At the TM level, MoMnFeAl [F-43m] shows a volume of 12.3 Å³ per atom.

According to BEEF-vdW, VO [I-4m2, tetragonal] has a volume of 12.0 Å³ per atom. In experiments on VO (Fm-3m), the volume is 8.74 Å³/atom (diffraction).

At the HSE06 level, SrPdSn2 [Cmcm, orthorhombic] (remark: without LO-TO splitting) shows a highest zone-center phonon of 189 cm⁻¹.

At the PBEsol level, ordered AgTlS1.5Te0.25Se0.25 [P1, triclinic] (+1.2% uniaxial strain parallel to [001]) shows a volume of 26.4 Å³ per atom.

At the r²SCAN level, Rb2SiF6 [Fm-3m, cubic] shows an electron effective mass of 0.53 electron masses.

According to PBEsol, Hf4NbC5 [I4/m, tetragonal] has a density of states within about 0.2 eV of the Fermi level of 0.205 states/eV per atom.

At the PBEsol+DMFT level, β-MoGe2 [I4/mmm] shows a largest lasting moment of a d shell in the paramagnet of 0.000 μB, a largest instantaneous moment of a d shell of 1.712 μB and a mass enhancement of the quasiparticles of 1.071.

At the r²SCAN level, CsKInBi [R3m, rhombohedral] (under 1 GPa pressure) shows a hole mass (harmonic mean over directions) of 0.651 m_e.